Calculated properties

## AlH3 (R-3c)
rev-vdW-DF2 results
formation energy from the elements: -0.06 eV atom⁻¹
lab value: formation enthalpy -11.4 kJ/mol (powder, calorimetry)

## Cs₂AgInCl₆ double perovskite
BEEF-vdW results
atomic volume: 31.6 Å^3/atom
lab value: volume 28.68 Å³/atom (213 K, diffraction)

## RbSc(SeO₃)₂ (P6₃mc, No. 186)
DFT (LDA) results
unit-cell edge length a: 5.568 Å
c-axis lattice parameter: 11.403 Å
lab value: a = 5.593, c = 12.233 Å (298 K, diffraction)

## rhombohedral BiI₃ (R-3, No. 148)
DFT (LDA) results
formation energy from the elements: -0.42 eV atom⁻¹
lab value: formation enthalpy -150 kJ/mol (298 K)

## TiAu₂ (I4/mmm, No. 139)
DFT-PBE results
m_spin(Ti): 0.47 μ_B

## TiOBr (Pmmn, No. 59)
BEEF-vdW results
calculated bandgap: 0.00 eV
lab value: optical gap 2.0 eV (roughly, between 4 and 300 K, by optical transmittance, on a single crystal)

## Pb2Nb2O3(SeO3)4 (C2/c), on the r2SCAN structure
PBE0 results
calculated bandgap: 4.59 eV
lab value: Pb2Nb2O3(SeO3)4 (monoclinic): band gap 3.15 eV

## RbSn₂Br₅ (I4/mcm, No. 140)
r2SCANh results
calculated bandgap: 3.17 eV
lab value: optical gap 3.2 eV (powder, optical spectroscopy)

## Cs₂TeI₆ (Fm-3m, No. 225)
vdW-DF3-opt2 results
calculated bandgap: 1.06 eV
lab value: band gap 1.5 eV (powder, 300 K, UV-vis absorption)

## rock salt TaN
r2SCAN+D3 results
atomic volume: 10.5 Å^3/atom
lab value: TaN (P6/mmm): volume 11.28 Å³/atom (diffraction)

## Cd₂SnO₄ (Pbam, No. 55)
HSEsol results
formation energy from the elements: -1.42 eV atom⁻¹

## cubic Laves phase HoPt₂
revTPSS results
atomic volume: 18.1 Å^3/atom
lab value: volume 18.23 Å³/atom (diffraction)